In the lab, InCuO2 (R-3m) shows a volume of 13.60 Å³/atom (diffraction). Calculations on 3R-InCuO₂ with SevenNet-0+D3(BJ) (machine-learned potential) yield a mean atomic volume of 14 Å^3/atom.
With revPBE+D3(BJ), we obtain for berndtite (SnS₂) [P3̄m1, #164] a mean atomic volume of 21 Å^3/atom.
Experiment gives PbS (Fm-3m) a volume of 25.91 Å³/atom (150 K, diffraction). Calculations on galena (PbS) [Fm-3m] with r²SCAN yield a mean atomic volume of 27 Å^3/atom.
With PBE, we obtain for Hf2 K1 O6 Sc1 [Pmm2, #25] (remark: doubtful) a mean atomic volume of 14 Å^3/atom.
Experiment gives ZrSi2 (Cmcm) a volume of 16.71 Å³/atom (diffraction). Calculations on C49 ZrSi₂ with PBEsol yield a mean atomic volume of 16 Å^3/atom.
Calculations on Nb1 Re2 Sc1 Ta2 [Cm, #8] with r²SCAN yield a mean atomic volume of 18 Å^3/atom.
Calculations on Nb1 O14 Ta1 Y6 [C2/m, #12] with PBEsol yield a mean atomic volume of 13 Å^3/atom.
With r²SCAN, we obtain for Al1 As3 Ga3 Sb1 [R3m, #160] a mean atomic volume of 24 Å^3/atom.